Simulation summary

WC run on BaAl2 (Fd-3m) (remark: doubtful) finished: density of states within about 0.2 eV of the Fermi energy = 0.484 states/eV per atom
PET-MAD-S 1.6 (machine-learned potential) run on wurtzite indium(III) arsenide (P6_3mc) finished: heat of formation = -0.37 eV/atom; vs experiment: InAs (zincblende, F-43m): formation enthalpy = -57.7 kJ/mol (300 K)
PBEsol run on alpha-quartz SiO2 (P3221) (remark: without LO-TO splitting) finished: maximum zone-center phonon frequency (no LO-TO splitting) = 1140 cm^-1; vs experiment: highest zone-centre phonon = 1157 cm⁻¹ (1.5 K, infrared reflectivity fit)
vdW-DF2 run on Mg2SbI (R3m) finished: elastic tensor component C11 = 37.30 GPa, elastic tensor component C12 = 21.34 GPa, elastic tensor component C13 = 7.99 GPa, elastic tensor component C33 = 24.21 GPa, elastic tensor component C44 = -1.43 GPa
PBEsol run on Mn2Cu3 (I4/mmm), +1% uniaxial deformation along [100] finished: volume per atom = 12.3 Å³ per atom
MS2 run on rutile stannic oxide (P4_2/mnm), +3% uniaxial deformation along [001] finished: hole effective mass (harmonic mean over directions) = 1.406 mₑ, strain energy per atom = 10.15 meV atom⁻¹, uniaxial stress (+ tensile, − compressive) = 8.892 GPa
r2SCAN run on Na2H8AsPO10 (Pm) finished: CBM effective mass = 0.64 mₑ
r2SCAN run on CdS (cadmium(II) sulfide) (P6_3mc) finished: static k value = 9.0; vs experiment: CdS (hexagonal, P63mc): static permittivity = 8.9 (single crystal)
CHGNet 0.3.0 (machine-learned potential) run on Fe2Co3Ni3 (Pmmm), +4.5% biaxial strain in the (001) plane finished: volume per atom = 11.2 Å³ per atom
PBE run on InSb (indium(III) antimonide) finished: unit cell dimension a = 6.636 Å, volumetric mass density = 5.377 g/cm^3, mean nearest-neighbour distance = 2.873 Å, min. In–1NN distance = 2.873 Å, first-shell In bond distance (max.) = 2.873 Å; vs experiment: a = 6.479 Å (zincblende), density = 5.775 g/cm³ (cubic, 300 K)
PBE run on RbNbF3 (Pm-3m), under 4 GPa finished: density of states within about 0.2 eV of the Fermi energy = 1.149 states/eV per atom
AM05 run on rock-salt scandium mononitride (Fm-3m), -2.4% uniaxial deformation along [110] finished: volume per atom = 11.0 Å³ per atom; vs experiment: unstrained ScN (Fm-3m): volume = 10.94 Å³/atom (diffraction)
PBE+U run on NaLiCo2O3 (P2_12_12_1) finished: maximum atom-resolved spin moment = 2.590 μ_B
PBEsol run on MoTe2, sheet finished: average in-plane Young's modulus of the sheet = 88.17 N/m
PBE run on HfO2 (hafnium dioxide), 2D slab finished: ionisation energy = 6.67 eV
HSE06 run on Cu2InScO4 (P-3m1) finished: theoretical band gap = 1.99 eV